Computed values

Hf3Ti3Mo2Ga4 (space group C2/m) by BEEF-vdW => volume 17.2 A^3/atom
fergusonite YTaO4 (space group C2/c, monoclinic) by HSE06 => lowest zone-center optical phonon frequency (negative if imaginary) 116.9 cm^-1
ordered Mg0.5Zn0.5RuGa (space group P-3m1, trigonal) by r2SCAN => heat of formation -0.21 eV per atom
ordered Na0.5Li0.5TaS2 (space group P-3m1, trigonal), -0.5% biaxial strain in the (0001) plane by PET-OMAD-S (machine-learned potential) (remark: without LO-TO splitting) => highest optical phonon frequency at Γ 378 cm^-1
ZrSnTe (space group P4/nmm, tetragonal) by PET-OMAD-S (machine-learned potential) => bulk modulus 88 GPa
CaGe (space group Cmcm) by r2SCAN => DOS near E_F (about ±0.2 eV) 0.371 states/eV per atom, average Fermi velocity 4.200 10⁵ m/s
scheelite-type YVO4 (space group I41/a) by r2SCAN => Tr(κ_L)/3 at 300 K 7.346 W/(m K), lattice contribution to the thermal conductivity normal to the c axis at 300 K 7.776 W/(m K), c-axis component of the lattice thermal conductivity tensor at 300 K 6.485 W/(m K), direction-averaged lattice contribution to the thermal conductivity at 300 K with every element isotopically pure 7.349 W/(m K) [observed: YVO4 (I41/amd): thermal conductivity = 7 W/(m K) (single crystal, along a, undoped, approximate literature average), thermal conductivity = 8.9 W/(m K) (in the basal plane, 295 K, quasi-one-dimensional flash method), thermal conductivity = 9.5 W/(m K) (single crystal, along c, undoped, approximate literature average)]
LiFeF6 (space group R-3, rhombohedral) by HSE06 => theoretical bandgap energy 4.01 eV
Co2MnFe (space group P4/mmm, tetragonal) by r²SCAN+rVV10 => DOS near E_F (about ±0.4 eV) 0.499 states/eV per atom, spin polarisation of the electronic states near the Fermi level 26.49 %, largest on-site spin moment 3.155 μB
CsSrBr3 (space group Pnma, orthorhombic) by PET-OMat-S (machine-learned potential) => heat of formation -2.16 eV per atom
La2CoNi5Cu4 (space group Cmmm, orthorhombic) by PBEsol => volume 14.1 A^3/atom
zircon ScVO4, at 8 GPa by optB88-vdW => theoretical bandgap energy 2.58 eV [observed: ScVO4 (I41/amd) at ambient pressure: optical gap = 3.49 eV (77 K, lowest band of the luminescence excitation spectrum)]
TiTa2CN2 (space group P-3m1, trigonal) by AM05 => DOS near E_F (about ±0.2 eV) 0.413 states/eV per atom
Ir10NiAg (space group I4/mmm, tetragonal) by r²SCAN+rVV10 => volume 14.0 A^3/atom
SrAuGa3 (space group I4mm, tetragonal) by PBEsol => heat of formation -0.56 eV per atom
AgBC4N4 (space group P-43m, cubic), +1.5% uniaxial strain along [111] by r2SCAN => ε(0) 3.1